Calculations on BiOF in Pnma with r²SCAN+rVV10 yield a highest vibration at Γ, without the longitudinal shift of 516 cm⁻¹, a frequency of the strongest Raman line of 139 cm⁻¹, a scattering efficiency of the strongest Raman line above 50 cm⁻¹ of 353.3 10⁻⁹ per cm and steradian, a scattering efficiency of all the Raman lines above 50 cm⁻¹, longitudinal ones aside of 1157.9 10⁻⁹ per cm and steradian and a share of the strongest Raman line in the area of all above 50 cm⁻¹, longitudinal ones aside of 31 %.
With r²SCAN, we obtain for HfTaH4 in I41/amd, no. 141 a highest vibration at Γ, without the longitudinal shift of 1425 cm⁻¹, a lowest optical vibration of 110 cm⁻¹ and a frequency of H in step with its own copies of 1241 cm⁻¹.
Calculations on KAu4In4 in I4/m, no. 87 with r²SCAN+rVV10 yield a highest vibration at Γ, without the longitudinal shift of 186 cm⁻¹ and a lowest optical vibration of -26 cm⁻¹.
Calculations on Y2Zn17 in R-3m, no. 166 with r²SCAN yield a highest vibration at Γ, without the longitudinal shift of 259 cm⁻¹, a lowest optical vibration of 68 cm⁻¹ and a frequency of Y in step with its own copies of 139 cm⁻¹.
With r²SCAN+rVV10, we obtain for HT-LCO a highest vibration at Γ, without the longitudinal shift of 613 cm⁻¹, a frequency of the strongest infrared line of 557 cm⁻¹, a share of the strongest infrared line in the strength of all of 58 %, a strength of the strongest infrared line of 1341 km/mol per formula unit and a strength per volume of all the infrared lines of 73.26 km/mol per Å³. Experiment gives it a highest zone-centre phonon of 594 cm⁻¹ (powder, Raman mapping).
Calculations on Ti2B2N in P63/mmc, no. 194 with r²SCAN yield a highest vibration at Γ, without the longitudinal shift of 938 cm⁻¹, a lowest optical vibration of 98 cm⁻¹ and a root-mean-square frequency of the vibrations of 498 cm⁻¹.
Calculations on SrMg5Sn3 in P4/mmm, no. 123 with r²SCAN yield a highest vibration at Γ, without the longitudinal shift of 270 cm⁻¹, a lowest optical vibration of 61 cm⁻¹ and a frequency of Sr in step with its own copies of 72 cm⁻¹.
With r²SCAN+rVV10, we obtain for calcium tungsten oxide (CaWO4) in I41/amd, no. 141 a highest vibration at Γ, without the longitudinal shift of 984 cm⁻¹, a strongest Raman line between 120 and 400 cm⁻¹ of 330 cm⁻¹, a scattering efficiency of the strongest Raman line between 120 and 400 cm⁻¹ of 103.1 10⁻⁹ per cm and steradian, a scattering efficiency of all the Raman lines between 120 and 400 cm⁻¹, longitudinal ones aside of 189.8 10⁻⁹ per cm and steradian and a share of the strongest Raman line between 120 and 400 cm⁻¹ in the spectrum's area of 23 %. In experiments on CaWO4 (scheelite, I41/a), the highest zone-centre phonon is 912 cm⁻¹ (quoted from earlier observation).